Calculated properties

With TPSS, we obtain for the (100) TiSiO₄ surface [No. 65] (slab thickness = 12.6 Å) an ionization potential of 7.6 eV. Calculations on the (11-20) SrAgAs surface [No. 194] (slab thickness = 6.7 Å) with DFT-r2SCAN yield an ionization potential of 4.1 eV. With DFT-HSE06, we obtain for the (11-20) ordered Mg₀.₂Zn₀.₈S₀.₂Se₀.₈ surface [No. 160] (slab thickness = 6.0 Å) an ionization potential of 6.4 eV. Calculations on a sheet of W2MoTe3Se3 with DFT-HSE06 (remark: doubtful) yield an ionization potential of 5.4 eV. Calculations on the (001) rutile-type SiO₂ surface (slab thickness = 8.1 Å) with revPBE yield an ionization potential of 6.7 eV. Experiment gives SiO2 (amorphous) an ionisation energy of 9.4 eV. With DFT-r2SCAN, we obtain for a freestanding sheet of BN [No. 187] (5 layers thick) an ionization potential of 6.0 eV. With optB88-vdW, we obtain for the (11-20) surface plane of brizziite (NaSbO₃) (slab thickness = 10.7 Å) an ionization potential of 7.3 eV. Calculations on a freestanding sheet of ordered Sn₀.₅Ge₀.₅Se₀.₅Te₀.₅ [No. 26] (3 layers thick) with rVV10 (remark: doubtful) yield an ionization potential of 4.3 eV. Calculations on the (010) Pb₂O₃ surface [No. 63] (slab thickness = 22.2 Å) with vdW-DF2 yield an ionization potential of 5.3 eV. Calculations on the (110) ZnTe surface (slab thickness = 6.4 Å) with DFT-HSE06 yield an ionization potential of 5.7 eV. As measured, it has an ionisation energy of 5.76 eV ((110) face). Calculations on the (0001) β-Ge₃N₄ surface [No. 176] (slab thickness = 4.6 Å) with DFT-PBEsol yield an ionization potential of 6.1 eV. Calculations on the (110) surface of zinc-blende AlAs [F-43m] (14.2 Å film) with SCAN yield an ionization potential of 5.6 eV. Experimentally, AlAs (F-43m) has an ionisation energy of 6 eV.